Computed values

compound; symmetry; case; method; remark; result; lab value
HfTiSiGe; Pmmm; -; PET-OMAD-S (machine-learned potential); -; volume 16 Å³ per atom; -
Zr3TiO8; I-42m; -; GGA-PBEsol; doubtful; electron effective mass 2.75 electron masses; -
2H-SiC; P63mc; -1.5% biaxial strain in the (0001) plane; GFN1-xTB (tight binding); -; "energy relative to the unstrained cell 8.014 meV/atom; mean in-plane stress, positive in tension -7.725 GPa"; -
CuScO2; P6_3/mmc; lattice fixed to that of CuGaO2; GGA-PBEsol; -; "lowest optical phonon at the zone centre (negative if imaginary) 13.16 cm⁻¹; mean electronic relative permittivity 6.719; long-wavelength refractive index (mean over directions) 2.592"; -
FeCo2Pd2; I4/mmm; -; GGA-PBE; -; "density of states within about 0.2 eV of the Fermi level 0.855 states/eV per atom; spin polarisation near the Fermi level -67.74 %; largest spin moment on one atom 2.706 μB"; -
rutile WO2; P4_2/mnm; -; GGA-PBEsol; -; volume 11 Å³ per atom; WO2 (P21/c): volume = 11.09 Å³/atom (diffraction)
NbTaN2; P-6m2; -; LAK; doubtful; density of states within about 0.2 eV of the Fermi level 0.033 states/eV per atom; -
Al2PAs; R-3m; -; SevenNet-l3i5 (machine-learned potential); -; volume 17 Å³ per atom; -
MoSi3C4; P3m1; -; r²SCAN; -; density of states within about 0.2 eV of the Fermi level 0.213 states/eV per atom; -
hcp Ru; -; 7.5 GPa; GGA-PBE; -; calculated band gap 0.0 eV; Ru (hexagonal, P63/mmc) at ambient pressure: band gap = 0 eV (a metal, no gap)
RuNiSi4; P4/mmm; +1.5% biaxial strain in the (110) plane; GGA-PBE; -; strain normal to the (110) plane -1.982 %; -
Mo4S7Se; P3m1; -; GLLB-SC; doubtful; electron effective mass 0.66 electron masses; -
CuZr; Pm-3m; +1.6% uniaxial strain along [110]; GGA-PBEsol; doubtful; mean transverse strain -0.689 %; -
antiperovskite Sr3PbO; -; -; revPBE; doubtful; "shear modulus (Hill average) 31.23 GPa; Young's modulus (Hill average) 73.47 GPa; elastic constant C11 71.60 GPa; elastic constant C12 20.94 GPa; elastic constant C44 35.92 GPa; Poisson's ratio (Hill average) 0.176"; -
NaO4I; F-43m; -; MACE-MPA-0 (machine-learned potential); -; volume 23 Å³ per atom; NaO4I (I41/a): volume = 14.18 Å³/atom (diffraction)
Bi2PSe3; P3m1; -; PBE+D3(BJ); -; formation energy -0.2 eV per atom; -
IrCo2Ni; P-6m2; -; GGA-PBE; doubtful: it includes the strain energy of another functional's geometry; formation energy 0.1 eV per atom; -
VW2CN2; Cm; ε_biax = -3% in the (010) plane; PET-MAD-S 1.6 (machine-learned potential); -; volume 9 Å³ per atom; -
AlB3N3P; Cm; uniaxial [001] strain of -1.5%, laterally clamped; PET-OMat-S (machine-learned potential); -; "energy relative to the unstrained cell 9.299 meV/atom; uniaxial stress, positive in tension 1.681 GPa"; -
SnO; Cmc2_1; 3 GPa; PBE+D3(BJ); -; calculated smallest direct gap 1.324 eV; SnO (P4/nmm) at ambient pressure: smallest direct gap = 2.27 eV
Na3V6N11; P4bm; -; r2SCAN+D3(BJ); -; hole mass (harmonic mean over directions) 1.628 m_e; -
MnPtTe2; Pmma; -1% uniaxial strain parallel to [100]; GGA-PBEsol; -; "lattice constant a 5.461 Å; lattice constant b 4.140 Å; lattice constant c 7.252 Å; density 10.23 g/cm³; mean distance to the nearest neighbour 2.724 Å; shortest distance from Mn to its first shell of neighbours 2.714 Å"; -
YSc4N5; I4/m; ε_biax = -2% in the (110) plane; GGA-PBEsol; -; "lattice constant c 4.475 Å; density 4.909 g/cm³; mean distance to the nearest neighbour 2.195 Å; shortest distance from Sc to its first shell of neighbours 2.169 Å; longest distance from Sc to its first shell of neighbours 2.301 Å; strain normal to the (110) plane 1.068 %"; -
CsCl-type PdMg; Pm-3m; -; GGA-PBE; doubtful; mean Fermi velocity 6.766 10⁵ m/s; -